Simulation summary

Within CAM-B3LYP, Ca3Bi3As2PS3 (space group Cm) is found to have a calculated band-gap energy of 3.79 eV.

Within HSE06, the (0001) surface of Pd2Se3 (space group R-3c) (8.2 Å film) is found to have a calculated band-gap energy of 0.00 eV.

Within r²SCAN, Cd3Hg2STe4 (space group P1) is found to have a calculated band-gap energy of 0.33 eV.

ordered Mg0.5Zn0.5Pb3S4 (space group P-1, No. 2) was studied in HSE06, where its calculated band-gap energy equals 1.18 eV.

A (110) slab of Nb2CN (space group Cmc21, No. 36) (d_slab = 12.4 Å) was studied in HSE12s, where its calculated band-gap energy equals 0.00 eV.

SbGaSe2Te (space group Pm, No. 6) was studied in HSE06+D3, where its calculated band-gap energy equals 0.91 eV.

Within HSE06, the (100) surface of HfGaAl (space group P4/nmm) (9.6 Å film) is found to have a calculated band-gap energy of 0.00 eV.

Within r²SCAN, a (110) slab of Ti2MoPd (space group Fm-3m, No. 225) (d_slab = 4.4 Å) is found to have a calculated band-gap energy of 0.00 eV.

Within r²SCAN, a (010) slab of InAlTe3 (space group P21/c, No. 14) (d_slab = 12.2 Å) is found to have a calculated band-gap energy of 1.18 eV.

Ga2Al3N5 (space group C2/m) was studied in HSE06, where its calculated band-gap energy equals 3.93 eV. In experiments on Al0.6Ga0.4N (alloy, wurtzite, P63mc), the band gap is 4.72 eV (film, 295 K, optical transmission).

A (100) slab of VPd2NiGe2 (space group P21/m, No. 11) (d_slab = 12.4 Å) was studied in r²SCAN, where its calculated band-gap energy equals 0.00 eV.

Within HSE12, a (110) slab of WCr (space group Pm-3m, No. 221) (d_slab = 6.4 Å) is found to have a calculated band-gap energy of 0.00 eV.

A (110) slab of Ag4Si (space group P-421c, No. 114) (d_slab = 7.7 Å) was studied in HSEsol, where its calculated band-gap energy equals 0.00 eV.

Within HSE06, a (10-10) slab of RuB (about 12 Å thick, with gallium in place of the outermost boron) is found to have a calculated band-gap energy of 0.00 eV.

Within HISS, the (010) surface of Ba3Ag4Sn2 (space group C2/m) (9.6 Å film) is found to have a calculated band-gap energy of 0.00 eV.

Within PBEsol, a (11-20) slab of LaYPS (space group R3m, No. 160) (d_slab = 6.1 Å) is found to have a calculated band-gap energy of 0.00 eV.

Within M11, SrMg5TeSe5 (space group P1, No. 1) is found to have a calculated band-gap energy of 7.47 eV.

Cu3AgO4 (space group Pmmm, No. 47) was studied in HSE06 (remark: doubtful: a missing or small moment may come from starting with too little spin, or none), where its calculated band-gap energy equals 0.00 eV.

Within HISS, a (100) slab of CaMnOS (space group Cmc21, No. 36) (d_slab = 7.5 Å) (remark: not the ground state; doubtful: the cells may differ in a second way, such as a distortion that only some of them made, so their differences needn't come from the stated change) is found to have a calculated band-gap energy of 3.35 eV.

Within HISS+SOC, a (010) slab of Al2Cu (slab thickness ca. 8 Å, Miller indices {110} referred to the underlying cubic lattice) is found to have a calculated band-gap energy of 0.00 eV.

LaIr2GaGe (space group P4/nmm, No. 129) was studied in HISS, where its calculated band-gap energy equals 0.00 eV.

A (110) slab of RuCuAl2 (space group Fm-3m, No. 225) (d_slab = 8.4 Å) was studied in HSE06, where its calculated band-gap energy equals 0.00 eV.

Within PBEsol+DMFT, a (110) slab of Y2RuNi (space group P4/mmm, No. 123) (d_slab = 4.7 Å) is found to have a calculated band-gap energy of 0.00 eV.

Within LDA, a (0001) film of InSn3 (about 11 Å thick, with Al for the outermost In) is found to have a calculated band-gap energy of 0.00 eV.